{"compound": "Pb₂ZrRuO₆", "space_group": "Fm3̄m", "method": "r²SCAN", "magnetization M [μB/atom]": 0.20}
{"compound": "Ag₃Sn", "space_group": "Pmmn", "system": "same cell size and shape as Cu₃Sn", "method": "BLYP", "electronic density of states near the Fermi level (within about 0.2 eV) [states/eV per atom]": 0.242}
{"compound": "MnIr2Au", "space_group": "Pmm2", "system": "on the lattice of MnCo2Au", "method": "PBE", "mean nearest-neighbour (NN) spacing [Å]": 2.551, "average Ir-site bond length (first coordination sphere) [Å]": 2.722}
{"compound": "HfWVC₃", "space_group": "P3̄m1", "system": "P3̄m1 atomic arrangement with 0% mixed pairs", "method": "PBE", "electronic density of states near the Fermi level (within about 0.4 eV) [states/eV per atom]": 0.439, "relative energy vs. P3m1 ordering [meV/atom]": 19.30}
{"compound": "Ti₆AlSiC₄", "space_group": "P6̄m2", "system": "ε_biax = +3% in the (0001) plane", "method": "PBEsol", "electronic density of states near the Fermi level (within about 0.4 eV) [states/eV per atom]": 0.309, "total energy per atom referenced to zero strain [meV/atom]": 26.17, "average in-plane stress (σxx + σyy)/2 (tensile > 0) [GPa]": 11.32}
{"compound": "Y3InC", "space_group": "Pm-3m", "method": "r²SCAN", "cell volume per atom [Å3/atom]": 23.8}
{"compound": "Li₃CuB₄C₄", "space_group": "P2/m", "system": "+3% uniaxial strain parallel to [001]", "method": "PBE", "total energy per atom referenced to zero strain [meV/atom]": 1.153, "tension-positive uniaxial stress [GPa]": 1.542}
{"compound": "iron platinum", "space_group": "Pm3̄m", "method": "EAM (force field)", "remark": "not the ground state; without LO-TO splitting", "highest Γ-point phonon frequency [1/cm]": 229}
{"compound": "ScAgSn", "space_group": "P6̄2m", "method": "PBEsol", "electronic density of states near the Fermi level (within about 0.2 eV) [states/eV per atom]": 0.215}
{"compound": "MgZn₄S₅", "space_group": "R3m", "method": "PET-OMat-S (machine-learned potential)", "lowest ω_opt(Γ) (< 0 if imaginary) [1/cm]": 44.42}
{"compound": "Pb₂ZrHfO₆", "space_group": "P4/mmm", "method": "RPBE", "formation enthalpy [eV/atom]": -2.35}
{"compound": "Tl₂PbSnF₆", "space_group": "P4/mmm", "method": "r²SCAN", "calculated E_gap [eV]": 0.98}
{"compound": "Ni₄SiGe₃", "space_group": "Pm", "system": "+3.6% shear deformation between [001] and [010]", "method": "r²SCAN", "electronic density of states near the Fermi level (within about 0.2 eV) [states/eV per atom]": 0.281, "total energy per atom referenced to zero strain [meV/atom]": 4.766, "shearing stress [GPa]": 3.197}
{"compound": "WFe2B3", "space_group": "Amm2", "method": "SevenNet-l3i5 (machine-learned potential)", "Hill shear modulus [GPa]": 104.2, "Hill Young's modulus EH [GPa]": 276.5}
{"compound": "BaGa₂ZrO₆", "space_group": "P4/mmm", "method": "PW91", "calculated minimum direct band gap [eV]": 2.217}
{"compound": "P₆TeSe₅", "space_group": "P3m1", "method": "PET-OMat-S (machine-learned potential)", "remark": "doubtful: it includes the strain energy of another functional's geometry", "formation enthalpy [eV/atom]": 0.14}
{"compound": "ZrTiO4", "space_group": "P-4m2", "expt.": "ZrTiO4 (alloy, Pbcn): band gap 3.65 eV (diffuse reflectance at room temperature)", "method": "PBE", "calculated E_gap [eV]": 2.47}
{"compound": "CdZnSeTe", "space_group": "P3m1", "system": "ε_biax = +0.5% in the (0001) plane", "method": "PBE", "cell volume per atom [Å3/atom]": 30.3}
{"compound": "LiTiV₂O₆", "space_group": "Cm", "method": "rev-vdW-DF2", "remark": "doubtful: it includes the strain energy of another functional's geometry", "formation enthalpy [eV/atom]": -2.64}
{"compound": "hexagonal diamond Si", "space_group": "P63/mmc", "expt.": "Si (Fd-3m): transverse speed of sound 5.34 km/s; Si (phase not stated): Debye temperature 625 K (100 to 300 K, calorimetric, chosen to fit specific heat at 100-300 K)", "method": "PET-OMat-S (machine-learned potential)", "S-wave velocity of the polycrystalline material [km/s]": 5.267, "ΘD (elastic) [K]": 634.7}
{"compound": "CoCuAl4", "space_group": "P4/mmm", "system": "on the lattice of IrCuAl4", "method": "r²SCAN", "electronic density of states near the Fermi level (within about 0.2 eV) [states/eV per atom]": 0.478}
{"compound": "In₃PAs₂", "space_group": "C222₁", "method": "PBE0", "remark": "doubtful: it includes the strain energy of another functional's geometry", "relative energy vs. I4̄m2 ordering [meV/atom]": -1.764}
{"compound": "18H-carborundum", "expt.": "SiC (phase not stated): formation enthalpy -65.3 kJ/mol (298 K, marked uncertain)", "method": "PET-OMat-S+D3(BJ) (machine-learned potential)", "formation enthalpy [eV/atom]": -0.31}
{"compound": "mercury(II) sulfide", "space_group": "P6₃mc", "expt.": "HgS (cinnabar (alpha), P3121): band gap 2.1 eV (direct)", "method": "mBJ", "calculated E_gap [eV]": 0.66}